{"compound": "4H-elemental silver", "method": "SCC-DFTB (tight binding)", "volume [Å³/atom]": 19.3, "measured": "volume 18.04 Å³/atom (diffraction)"}
{"compound": "ordered Cd0.75Zn0.25Se", "space_group": "No. 156", "system": "neutral Cd-on-Se antisite (Cd_Se) (site 4 of 4), supercell of 32 atoms", "method": "HSE06@PBE", "calculated maximum gap around the Fermi energy [eV]": 1.429, "calculated energy gap between occupied and unoccupied states [eV]": 0.000}
{"compound": "V2Al5", "space_group": "No. 127", "method": "PET-MAD-S 1.6 (machine-learned potential)", "remark": "without LO-TO splitting", "top zone-centre optical mode [1/cm]": 385}
{"compound": "Pt2Mo-type VNi2", "space_group": "Immm", "system": "(100) surface, 5.0 Å film", "method": "DFT (PBEsol)", "surface energy γ [J/m²]": 3.02}
{"compound": "Sb2STe2", "space_group": "No. 160", "system": "isolated sheet, thickness of 2 layers", "method": "DFT-LDA", "remark": "doubtful", "EA [eV]": 4.24}
{"compound": "MgCd3Zn2S6", "space_group": "No. 156", "system": "neutral Mg-on-S antisite (Mg_S) (site 4 of 6), relative to the pure elements, supercell of 36 atoms", "method": "MACE-MPA-0+D3(BJ) (machine-learned potential)", "ΔE_f [eV]": 4.95}
{"compound": "TaNbAsP", "space_group": "No. 44", "method": "SevenNet-0 (machine-learned potential)", "lowest zone-centre optic mode frequency (negative when imaginary) [1/cm]": 114.2}
{"compound": "CoCu2", "space_group": "No. 225", "method": "MEAM (force field)", "lowest zone-centre optic mode frequency (negative when imaginary) [1/cm]": 226.0}